Calculated properties

MgZn3S4 (Amm2); SCAN (remark: doubtful: it includes the strain energy of another functional's geometry); heat of formation: -1.14 eV/atom
Ge2N2O (Cmc21), +2% biaxial strain in the (100) plane; PBE0; calculated Eg (direct): 4.741 eV
orthorhombic YScAl2N4 (Fmmm, no. 69); r2SCAN (remark: doubtful: it includes the strain energy of another functional's geometry); energy relative to the Pmm2 ordering with 46% unlike pairs: 31.99 meV/atom
orthorhombic Ag5AuSn2 (Pmm2, no. 25); PET-OMat-S (machine-learned potential); bulk modulus: 78 GPa
orthorhombic HfVTi2O8 (Cmmm, no. 65), lattice parameters set to HfNbTi2O8 values; TPSS; net spin moment: 0.08 μ_B/atom
L12 Pd3Au (Pm-3m, no. 221); PBE; lowest Γ-point phonon frequency excluding acoustic modes (imaginary reported as negative): 118.4 1/cm
CoF2 (P42/mnm); PBE (remark: not the ground state); net spin moment: 1.00 μ_B/atom
SnO2, nanosheet; PBE (remark: doubtful); electron affinity: 5.76 eV
Cd2AsCl (R3m), +2.4% biaxial strain in the (0001) plane; PBEsol; a: 4.509 Å; lattice parameter c: 19.98 Å; density ρ: 4.748 g/cm³; ⟨dNN⟩: 2.615 Å; shortest As–X distance (X in the first shell): 2.527 Å; maximum distance from As to its first-shell neighbors: 2.608 Å
Sc6GaC2Bi (P4/mmm); PET-MAD-S 1.6 (machine-learned potential); lowest Γ-point phonon frequency excluding acoustic modes (imaginary reported as negative): 91.64 1/cm
orthorhombic KScPb2O6 (Amm2, no. 38), P = 10 GPa; r2SCAN; a: 8.266 Å; cell length b: 5.759 Å; lattice parameter c: 5.895 Å; density ρ: 7.034 g/cm³; ⟨dNN⟩: 2.127 Å; ⟨d⟩ from the Pb site to its 6 NNs: 2.105 Å
cubic MgSc2S4 (Fd-3m, no. 227), starting from the I-42d structure; r2SCAN; calculated Eg (direct): 1.995 eV; vs experimental value: band gap 3.0 eV (powder, 300 K, optical)